Simulation summary

AgCuAl2S4 (space group I-42m, #121) | r2SCAN | E_f: -0.92 eV/atom
Ba2Mg2Bi2O (space group P63/mmc, #194) | N12-SX | calculated smallest direct gap: 1.168 eV
NaBiTi2O6 (bismuth sodium titanate) (space group Pmm2, #25) | HSE06 | D_calc: 5.504 g/cc | average nearest-neighbor distance: 1.943 Å | cell length a: 3.764 Å | lattice constant b: 7.574 Å | cell parameter along the c axis: 4.484 Å | Na-site bond length averaged over the 4 nearest neighbours: 2.488 Å [experiment: Na0.5Bi0.5TiO3 (alloy, rhombohedral perovskite, R3c): density = 6.01 g/cm³ (ceramic, X-ray density, powder XRD Rietveld)]
chalcopyrite copper gallium disulfide, +0.75% biaxial strain in the (001) plane | PET-MAD-S 1.6 (machine-learned potential) (remark: without LO-TO splitting) | top zone-centre optical mode: 344 cm⁻¹ [experiment: unstrained CuGaS2 (chalcopyrite, I-42d): highest zone-centre phonon = 372 cm⁻¹ (Raman spectroscopy)]
Mo2W2Se3S5 (space group Cm) | HSE06+D3(BJ) | excess enthalpy over a mechanical mixture of P-6m2 MoWSe4 and P-6m2 MoWS4: -2.257 meV per atom
Pt2P3N (space group P21, #4), -4.5% uniaxial strain along [010] | PBEsol | volume per atom: 13.6 Å3/atom
CsMg4P2As (space group P4/mmm, #123) | SG4 (remark: doubtful) | mean electronic dielectric constant ε∞: 7.134 | n∞ (orientational average): 2.671
TiPtS4 (space group P-3m1, #164), on the lattice of TiPtSe4 | rVV10 (remark: without LO-TO splitting) | top zone-centre optical mode: 301 cm⁻¹
Cu2GaAlO2Se2 (space group C2, #5) | PBEsol | lowest zone-center optical phonon frequency (negative if imaginary): -79.58 cm⁻¹
MgSnO3 (magnesium metastannate) (space group P21/m, #11) | SevenNet-0+D3(BJ) (machine-learned potential) (remark: without LO-TO splitting) | top zone-centre optical mode: 716 cm⁻¹
BaYAuTe3 (space group P21/m) | r2SCAN | electron effective mass m*: 0.39 m_0
RbMgP (space group P4/nmm), on the lattice of KMgP | M05 | calculated smallest direct gap: 3.495 eV